First-principles data

Q: What does r2SCAN+rVV10 give for a freestanding sheet of Sb<sub>2</sub>SeTe<sub>2</sub> (No. 160) (2 layers)?
A: The calculated smallest direct gap is 0.490 eV.
Experimentally, bulk Sb2SeTe2 (alloy, R-3m) has a band gap of 0.42 eV (98 K, FTIR).

Q: What does HSE06 give for a film, in (010) orientation, of yttrium scandium indium nitride (YScInN<sub>3</sub>) (about 7 Å thick (on the ordered crystal's own axes), with Ga for the outermost Y)?
A: The calculated smallest direct gap is 1.352 eV.